Simulation summary

Crystal & Space group & System & Functional & Result & expt. \\
\hline
V3Sc2O8 & Cmc2_1 & - & HSE & computed band gap 1.61 eV & - \\
B2 MnZn & Pm-3m & - & r²SCAN, with independent particles & extinction coefficient k of the film at 365 nm 2.60; thin-film refractive index (n) at λ = 365 nm 3.49 & - \\
Al4SiC4 & P63mc & - & HSE & computed minimum direct band gap 2.66 eV & smallest direct gap 3.2 eV (hexagonal wurtzite-type Al4SiC4, phase modulated spectroscopic ellipsometry) \\
Tm4Mn4Sn7 & I4/mmm & - & r²SCAN & ρ_calc 8.63 g/cm^3; energy relative to competing phases -12 meV per atom; electronic density of states at the Fermi level N(EF) 0.31 per eV per atom & - \\
Na2Zn2O3 & P43212 & - & HSE & computed band gap 2.94 eV & - \\
SnCdGeAsP & P1 & - & HSEsol & computed band gap 0.64 eV & - \\
CdMgSe2 & Pmn2_1 & temperature: 300 & HSE & largest eigenvalue of the κl tensor at 300 K (HSE06 + BTE) 7.11 W/(m·K); average isotopically pure lattice thermal conductivity at 300 K (BTE, HSE06) 6.43 W/(m·K); relative contribution of four-phonon processes to the scattering of heat-carrying modes at 300 K, from the Boltzmann transport equation with HSE06 15.0 %; Λ at κ_cum/κL = 0.5 (HSE06 phonon BTE, 300 K) 140.1 nm; κL along a at 300 K (HSE06, BTE) 7.11 W/(m·K); κL along b at 300 K (BTE, HSE06) 5.19 W/(m·K) & - \\
Bi2AlSe2BrCl4 & P-1 & - & AMSET (on r²SCAN's bands) & μe in the photodiode 23.2 cm²/(V s); photodiode hole mobility μh 4.9 cm²/(V s) & - \\
V5Ge2B & I4/mcm & (210) surface & r²SCAN & specific surface energy 2.47 J/m^2 & - \\
TaSbO4 & Pnna & - & r²SCAN & computed band gap 3.39 eV & TaSbO4 (Pna21): band gap 3.7 eV (powder, diffuse reflectance) \\
Er2S3O12 & Pbcn & - & HSE & electronic contribution to the dielectric constant 2.31; minimum optical phonon frequency at q = 0 37 cm^-1; wavenumber of the highest vibrational mode at the Brillouin zone center with TO–LO splitting 1306 cm^-1 & - \\
NbTaCu6S8 & P-4m2 & - & r²SCAN & κL along the highest-κ direction at 300 K (r2SCAN, BTE) 4.14 W/(m·K) & - \\